First-principles data

Calculations on S4Se3TeW4 (No. 8) with rev-vdW-DF2 yield a volume of 19.8 Å³/atom. With PET-OMat-S (machine-learned potential), we obtain for AlBTa (No. 63) a volume of 12.7 Å³/atom. Calculations on LuSc5IrO12 (P1) with HSE06 yield a volume of 11.5 Å³/atom. With PBEsol, we obtain for CaO6SrTi2 (No. 121) a volume of 11.5 Å³/atom. Calculations on Y2C3N6 (C2/m) with OFR2 yield a volume of 12.5 Å³/atom. Calculations on Al6Ge2Rh6Si (No. 148) with HISS yield a volume of 14.9 Å³/atom. Calculations on GaNi2Ti2 (No. 127) with r²SCAN yield a volume of 13.6 Å³/atom. With r2SCAN-L, we obtain for ordered ZnS0.75Te0.25 (No. 121) a volume of 21.6 Å³/atom. Calculations on BeK2O2 (No. 14) with PBEsol yield a volume of 15.8 Å³/atom. With PBEsol, we obtain for Al6Co5Fe (No. 65) a volume of 11.3 Å³/atom. With PBEsol, we obtain for Cr2TaV5 (No. 139) a volume of 13.1 Å³/atom. With PBEsol, we obtain for CaYAl2Si2 (C2/m) a volume of 20.5 Å³/atom. With r²SCAN, we obtain for Ba3Ge4 (Immm) a volume of 30.6 Å³/atom. Experimentally, Ba3Ge4 (Cmmm) has a volume of 31.12 Å³/atom (diffraction). Calculations on RuSSb (No. 4) with r²SCAN yield a volume of 18.5 Å³/atom. Calculations on AlNi5PdTa (No. 123) with r²SCAN yield a volume of 12.1 Å³/atom. With SevenNet-l3i5 (machine-learned potential), we obtain for BaCu2Ge (C2/m) a volume of 22.4 Å³/atom.